Simulation summary

## MoN2Ta in P6_3/mmc
MACE-MPA-0 (machine-learned potential) results
volume per atom: 11 A^3/atom

## MgZnSe2 in P3m1
GGA-PBE results
computed lowest direct bandgap: 1.575 eV

## Cd2STe in P-4m2, (110) biaxial strain, ε = +0.5%
GGA-PBE results
lowest optical-branch frequency at the BZ center (negative for an imaginary mode): 42.14 1/cm

## Fe3Li3NbO8 in R-3m, +0.75% uniaxial deformation along [0001]
GGA-PBE results
magnetic moment per atom: 0.9 μB/atom

## N8Si5Sn in R-3m
PET-OMat-S (machine-learned potential) results
formation energy: -0.7 eV atom⁻¹

## wurtzite aluminum phosphide in P6_3mc
GW (G0W0@PBE) results
computed bandgap: 2.8 eV
measured: AlP (F-43m): band gap 2.42 eV (298 K)

## SSe3W2 in C2/m, (100) biaxial strain, ε = +3%
MACE-MPA-0+D3(BJ) (machine-learned potential) results
energy relative to the unstrained structure: 26.31 meV per atom
mean in-plane stress (negative in compression): 6.739 GPa

## HgSeTeZn in R3m, -3% biaxial strain in (10-10), no Poisson relaxation
LDA results
energy relative to the unstrained structure: 20.26 meV per atom
mean in-plane stress (negative in compression): -3.979 GPa

## PbSiBi2 in R3m, on the lattice of PbGeBi2
PBE+D3(BJ) results
remark: doubtful: it relaxed to a cell whose proportions differ from the given one's by over 8%
DOS near E_F (about ±0.2 eV): 0.583 states/eV per atom
mean Fermi velocity ⟨v_F⟩: 7.404 10⁵ m/s

## GaNbO4 in Cmmm, +0.5% biaxial strain in the (001) plane
PET-OMat-S+D3(BJ) (machine-learned potential) results
energy relative to the unstrained structure: 0.619 meV per atom
mean in-plane stress (negative in compression): 1.719 GPa

## Pt2SSe7Zr2 in P3m1
PBE+D3(BJ) results
DOS near E_F (about ±0.4 eV): 0.191 states/eV per atom

## CoTi in P-6m2
GGA-PBEsol results
DOS near E_F (about ±0.2 eV): 1.337 states/eV per atom
mean Fermi velocity ⟨v_F⟩: 2.237 10⁵ m/s

## Pb2S2SnTe in Immm, -4.5% biaxial strain in (001), no Poisson relaxation
LDA results
energy relative to the unstrained structure: 49.43 meV per atom
mean in-plane stress (negative in compression): -7.347 GPa

## CoCuPt2 in R-3m
GGA-PBEsol results
remark: doubtful
magnetic moment per atom: 0.6 μB/atom

## Al3BN6Sc2 in P3m1
optB88-vdW results
electron effective mass: 0.69 m_0

## CoPt in Pm-3m
LAK results
DOS near E_F (about ±0.2 eV): 0.729 states/eV per atom
mean Fermi velocity ⟨v_F⟩: 4.664 10⁵ m/s
degree of spin polarisation around E_F: -72.80 %
largest local magnetic moment (spin contribution): 2.286 μB
measured: CoPt (P4/mmm): ordered moment 1.7 μB (powder, for Co, neutron diffraction)

## VMoO5 (vanadyl molybdate) in I4mm, keeping the HfMoO5 lattice
GGA-PBE results
DOS near E_F (about ±0.2 eV): 0.381 states/eV per atom

## ZrN (zirconium nitride) in P6_3/mmc, -1% uniaxial deformation along [0001]
rev-vdW-DF2 results
DOS near E_F (about ±0.2 eV): 0.256 states/eV per atom
energy relative to the unstrained structure: 1.762 meV per atom
σ (uniaxial, tension positive): -4.920 GPa

## In4As3P in P-43m, +2.25% uniaxial strain along [001], other dimensions held
GFN1-xTB (tight binding) results
energy relative to the unstrained structure: 3.039 meV per atom
σ (uniaxial, tension positive): 1.546 GPa

## Hf2O10Zr3 in I4/mmm, (001) biaxial strain, ε = -1%
GGA-PBEsol results
out-of-plane strain ε_⊥ for the (001) orientation: 0.397 %

## Br6CdNi2, 2D form, uniaxial ΔL/L_0 = +2% along the in-plane direction orthogonal to a shortest lattice vector
LDA results
magnetic moment per atom: 0.4 μB/atom

## GaPt2Re in Fm-3m
WC results
DOS near E_F (about ±0.2 eV): 1.155 states/eV per atom
mean Fermi velocity ⟨v_F⟩: 2.878 10⁵ m/s

## MnSnCl6 in R3
rev-vdW-DF2 results
remark: doubtful
reciprocal of the direction-averaged inverse hole effective mass: 6.401 m_0

## BrMnS2Sb in C2/m, spin-polarized, FM
GGA-PBEsol results
largest local magnetic moment (spin contribution): 4.313 μB